DFT results

rev-vdW-DF2 predicts that Sr2Bi2ICl (space group P4/nmm) has a D$_{calc}$ of 6.13 g cm⁻³ and a DOS at E$_F$ of 0.34 per eV per atom.

r²SCAN predicts that AuSe6Br2 (space group P-1) has an rms Fermi velocity of 2.41 10⁵ m/s and a maximum-to-median ratio of the three plasma frequency components, calculated with r2SCAN of 2.1.

r²SCAN predicts that hexagonal ordered MnSe$_{0.5}$S$_{0.5}$ (space group P6$_3$/mmc) has a calculated E$_{gap}$ of 1.14 eV.

r²SCAN predicts that cubic Tc$_2$MnSi (space group Fm$\bar{3}$m) has a highest magnetic moment on any atom of 2.59 μB, a spontaneous magnetization of 0.00 T, a magnitude of the spin polarisation of the Fermi-level density of states of 0.0 % and an E(lowest non-FM order) − E(FM) of -60 meV per magnetic atom.

r²SCAN+rVV10 predicts that BaTeO3 (space group P21/m) has a formation energy of -2.15 eV per atom.

r²SCAN gives tetragonal CsIr$_2$As$_2$ (space group I4/mmm) an electron-phonon resistivity at 300 K along the direction of highest conductivity of 20.65 μΩ cm, an electrical resistivity anisotropy ratio (max/min) of 5.79, a r2SCAN electron-phonon resistivity at 77 K in the Ziman approximation of 5.10 μΩ cm, a r2SCAN phonon-limited TCR at 300 K of 0.36 % per K, a r2SCAN Drude scattering time τ at 300 K of 15.7 fs and a ħω_p (r²SCAN) of 3.31 eV.

r²SCAN+rVV10 gives triclinic Ba$_4$N$_7$ (space group P$\bar{1}$) a volume per atom of 19.7 A^3/atom.

r²SCAN predicts that CsZnAlS3 (space group Amm2) has a total magnetic moment per atom of 0.00 Bohr magnetons per atom.

r²SCAN+rVV10 gives cubic Li$_2$TlSb (space group Fm$\bar{3}$m) a volume per atom of 21.5 A^3/atom.

phonons alone in PBEsol, at 300 K gives tetragonal LaCoSi$_3$ (space group I4mm) an electron mean free path λ (300 K) of 7.2 nm.

r²SCAN, for one domain at 0 K predicts that hexagonal potassium nonahydridorhenate (space group P$\bar{6}$2m) has an abs(d$_{33}$) of 0.0 pC/N.

r²SCAN, from the optical spectrum predicts that Chevrel-phase HgMo$_6$S$_8$ has a free-carrier plasma frequency ω$_p$ of 1.73 eV.

r²SCAN predicts that SrPbLaF7 (space group Imm2) has a formation energy of -3.80 eV per atom.

r²SCAN+rVV10 predicts that tetragonal AgBi$_2$ (space group I4/mcm) has a formation energy of 0.15 eV per atom.

harmonic phonons (r²SCAN+U, with PBEsol+U's Born charges) gives α-ferric oxide a minimum Γ-point optical phonon frequency using r2SCAN with a Hubbard U correction (imaginary modes negative) of 174 cm^-1, a highest Γ-point phonon frequency without LO-TO splitting (r2SCAN+U) of 661 cm^-1, a r2SCAN+U frequency of the lowest cell-doubling zone-boundary phonon (imaginary modes listed as negative) of 123 cm^-1, a r2SCAN+U most negative phonon frequency (0 if no imaginary modes) of 0 cm^-1, a highest r2SCAN+U phonon frequency of 668 cm^-1 and a ⟨ω$_{ph}$⟩ (r2SCAN+U) of 363 cm^-1. Experimentally, it has a highest zone-centre phonon of 614 cm⁻¹ (corundum-type alpha, powder, Raman).

the static χ⁽²⁾, static, by perturbation theory predicts that tetragonal K$_2$LaNb$_5$O$_{15}$ (space group P4/mbm) has a largest static nonlinear optical coefficient d for parallel polarisations of 0.00 pm/V and a static Kurtz–Perry effective NLO coefficient d$_{KP}$ of 0.00 pm/V.

r²SCAN predicts that tetragonal KAgMg$_2$F$_6$ (space group P4/mmm) has a D$_{calc}$ of 4.19 g cm⁻³, an energy relative to competing phases of 9 meV per atom and a cohesive energy E$_c$ of 4.41 eV per atom.

r²SCAN gives EuOsB4 (space group Cmmm) a highest magnetic moment on any atom of 6.39 μB, a spontaneous magnetization of 1.16 T, a magnitude of the spin polarisation of the Fermi-level density of states of 63 % and an E(lowest non-FM order) − E(FM) of 13 meV per magnetic atom.

r²SCAN+rVV10 gives In2MoS2 (space group P3m1) a current spin polarisation (positive for majority spin) of 0.0 %, an rms Fermi velocity of 11.31 10⁵ m/s, a smallest principal plasma frequency of 0.36 eV, a ρλ figure of merit of 19.6 10⁻¹⁶ Ω m², a ρ$_{0λ}$ along the optimal transport axis of 13.1 10⁻¹⁶ Ω m² and a maximum plasma frequency over all directions of 6.90 eV.

r²SCAN gives RaPtO2 (space group Cmcm) a total magnetic moment per atom of 0.00 Bohr magnetons per atom.

r²SCAN predicts that orthorhombic PdPt$_3$S$_4$ (space group Cmmm) has a total magnetic moment per atom of 0.00 Bohr magnetons per atom.

r²SCAN predicts that KNaTlPO4 (space group P21/m) has a formation energy of -2.14 eV per atom.

r²SCAN predicts that cubic Li$_2$Au (space group Fm$\bar{3}$m) has a volume per atom of 19.0 A^3/atom.

r²SCAN+rVV10 predicts that monoclinic Tl$_4$OF$_2$ (space group C2/m) has a total magnetic moment per atom of 0.00 Bohr magnetons per atom.

r²SCAN predicts that Na3LiPd2H9 (space group P-3m1) has a D$_{calc}$ of 3.50 g cm⁻³, a cohesive energy E$_c$ of 2.51 eV per atom and a DOS at E$_F$ of 0.182 per eV per atom.

AMSET (r²SCAN's bands fitted to HSE06's, with spin-orbit coupling) predicts that rhombohedral Li$_6$MgO$_4$ (space group R$\bar{3}$m) (temperature: 300, bands: hse06, carriers: holes, doping: 19) has a ratio of POP to total scattering rate for holes in the pristine crystal at T = 300 K of 83 %, a polar optical phonon scattering rate of holes in the pure crystal at 300 K of 48.6 per ps and a Seebeck coefficient calculated with AMSET at 300 K and a hole concentration of 10¹⁹ cm⁻³ of 453 μV K⁻¹.

r²SCAN gives orthorhombic LiLaMg$_2$ (space group Cmcm) a formation energy of 0.01 eV per atom.

r²SCAN with independent particles and r²SCAN's gap, at 589 nm predicts that PbMoO4 (space group I41/amd) (gap: own, wavelength: 589, thickness: 500) has an index of refraction at λ = 589 nm (if hν is below the direct bandgap) of 2.30 and a refractive-index anisotropy Δn at 589 nm (when below the direct energy gap) of 0.233.

phonons alone in r²SCAN, at 300 K gives tetragonal YCu$_2$Si$_2$ (space group I4/mmm) a r2SCAN electron mean free path at 300 K of 17.6 nm.

a calculation of effective masses (r²SCAN on HSE06's structure, without spin-orbit coupling) gives orthorhombic CdInPS (space group Pmn2$_1$) a hole effective mass in the lightest direction of 0.16 m0, a splitting between the top two valence bands at the VBM of 0.18 eV, a minimum energy separation to the next conduction band for states near the CBM of 1.45 eV, a minimum VB1–VB2 splitting over states near the VBM of 0.11 eV and a direction-averaged effective mass of electrons or holes, whichever is heavier (r2SCAN) of 0.39 m0.

r²SCAN gives cubic SrAu$_5$ (space group F$\bar{4}$3m) a total magnetic moment per atom of 0.00 Bohr magnetons per atom.

r²SCAN+rVV10 gives monoclinic Na(NH$_3$)I (space group P2$_1$/m) a D$_{calc}$ of 2.74 g cm⁻³, an energy relative to competing phases of 3 meV per atom and a cohesive energy E$_c$ of 3.13 eV per atom.